Simulation summary

TeS2 (R-3m), -1% biaxial strain in the (0001) plane; HSE06+D3 (remark: without LO-TO splitting); maximum zone-center phonon frequency (no LO-TO splitting) 318 cm^-1
Cs2NaTlF6 (Fm-3m); GGA-PBEsol (remark: without LO-TO splitting); maximum zone-center phonon frequency (no LO-TO splitting) 448 cm^-1
ZnCaBaTe3 (Cmcm, #63); PET-OMat-S (machine-learned potential) (remark: without LO-TO splitting); maximum zone-center phonon frequency (no LO-TO splitting) 191 cm^-1
RhAgS2 (R-3m, #166); SevenNet-l3i5 (machine-learned potential) (remark: without LO-TO splitting); maximum zone-center phonon frequency (no LO-TO splitting) 372 cm^-1
Bi2Te3-type diindium tritelluride, under uniaxial strain of +4.5% in the [11-20] direction; rVV10 (remark: without LO-TO splitting); maximum zone-center phonon frequency (no LO-TO splitting) 130 cm^-1
Nb6InBi (Pm-3); GGA-PBEsol (remark: without LO-TO splitting); maximum zone-center phonon frequency (no LO-TO splitting) 200 cm^-1
Cd2Pb2S3Te (Pm, #6), under uniaxial strain of +4.5% in the [010] direction; r²SCAN (remark: without LO-TO splitting); maximum zone-center phonon frequency (no LO-TO splitting) 286 cm^-1
Ba3Lu4O9 (R3); r²SCAN (remark: without LO-TO splitting); maximum zone-center phonon frequency (no LO-TO splitting) 685 cm^-1
Mo3Ti5 (Im-3m, #229); MACE-MPA-0 (machine-learned potential) (remark: without LO-TO splitting); maximum zone-center phonon frequency (no LO-TO splitting) 218 cm^-1
Cd3Mg2SeTe4 (R3m, #160), (10-10)-plane biaxial strain: +0.8%; PET-MAD-S 1.6 (machine-learned potential) (remark: without LO-TO splitting); maximum zone-center phonon frequency (no LO-TO splitting) 302 cm^-1
Cd2AgSc (Fm-3m, #225), +1.6% equibiaxial strain in (111), other strain components zero; r²SCAN (remark: without LO-TO splitting); maximum zone-center phonon frequency (no LO-TO splitting) 203 cm^-1
SnGe4 (R3m); CHGNet 0.3.0 (machine-learned potential) (remark: without LO-TO splitting); maximum zone-center phonon frequency (no LO-TO splitting) 204 cm^-1
Al5Mo (Amm2, #38); EAM (force field) (remark: without LO-TO splitting); maximum zone-center phonon frequency (no LO-TO splitting) 267 cm^-1
Ba2SeH2 (P-3m1, #164), under an applied pressure of 4 GPa; GGA-PBEsol (remark: without LO-TO splitting); maximum zone-center phonon frequency (no LO-TO splitting) 808 cm^-1
CuIr2Ta (I4/mmm, #139), (001)-plane biaxial strain: -0.8%; r²SCAN (remark: without LO-TO splitting); maximum zone-center phonon frequency (no LO-TO splitting) 204 cm^-1
Au2MgF8 (C2/m, #12); SevenNet-l3i5+D3(BJ) (machine-learned potential) (remark: without LO-TO splitting); maximum zone-center phonon frequency (no LO-TO splitting) 579 cm^-1
Ge3C (P-4m2, #115); PET-OMAD-S (machine-learned potential) (remark: without LO-TO splitting); maximum zone-center phonon frequency (no LO-TO splitting) 566 cm^-1
Al2Ge4O11 (P-1), on the lattice of Al2Si4O11; HSE06+D3(BJ) (remark: without LO-TO splitting); maximum zone-center phonon frequency (no LO-TO splitting) 1124 cm^-1
InCd2KSe4 (I-42m, #121); r²SCAN (remark: without LO-TO splitting); maximum zone-center phonon frequency (no LO-TO splitting) 218 cm^-1
Sn2AuNi (P-3m1, #164); HSE (remark: without LO-TO splitting); maximum zone-center phonon frequency (no LO-TO splitting) 219 cm^-1
AuCsC2 (P42/mmc, #131); PET-MAD-S 1.6 (machine-learned potential) (remark: without LO-TO splitting); maximum zone-center phonon frequency (no LO-TO splitting) 1997 cm^-1; vs measured: AuCsC2 (P4/mmm): highest zone-centre phonon 1993 cm⁻¹ (powder, Raman)
GaTi7N2 (Fm-3m, #225); GGA-PBEsol (remark: without LO-TO splitting); maximum zone-center phonon frequency (no LO-TO splitting) 651 cm^-1
Hg3Cd3Se5Te (P3m1, #156); SG4 (remark: without LO-TO splitting); maximum zone-center phonon frequency (no LO-TO splitting) 188 cm^-1
CaSrNCl (R-3m, #166); GGA-PBEsol (remark: without LO-TO splitting); maximum zone-center phonon frequency (no LO-TO splitting) 478 cm^-1
GaScNa2S4 (I-4, #82); r²SCAN (remark: without LO-TO splitting); maximum zone-center phonon frequency (no LO-TO splitting) 362 cm^-1
PdBaO3 (P63mc, #186); GGA-PBEsol (remark: without LO-TO splitting); maximum zone-center phonon frequency (no LO-TO splitting) 600 cm^-1
InK2CsCl6 (R3, #146), (0001)-plane biaxial strain: +2%; r²SCAN (remark: without LO-TO splitting); maximum zone-center phonon frequency (no LO-TO splitting) 263 cm^-1
ScY3Ga2N6 (P3m1); HSE (remark: without LO-TO splitting); maximum zone-center phonon frequency (no LO-TO splitting) 702 cm^-1
NbTiPb2O6 (P4/mmm, #123), +2% equibiaxial strain in (001), other strain components zero; GGA-PBEsol (remark: without LO-TO splitting); maximum zone-center phonon frequency (no LO-TO splitting) 616 cm^-1
AsCu3 (Pm-3m, #221), under an applied pressure of 3 GPa; GGA-PBEsol (remark: without LO-TO splitting); maximum zone-center phonon frequency (no LO-TO splitting) 218 cm^-1
BeSrSbH (P3m1, #156), +3% axial strain along [0001] at fixed cross-section; LDA (remark: without LO-TO splitting); maximum zone-center phonon frequency (no LO-TO splitting) 1461 cm^-1
Al2Ga2B3P7 (Imm2, #44); GGA-PBEsol (remark: without LO-TO splitting); maximum zone-center phonon frequency (no LO-TO splitting) 681 cm^-1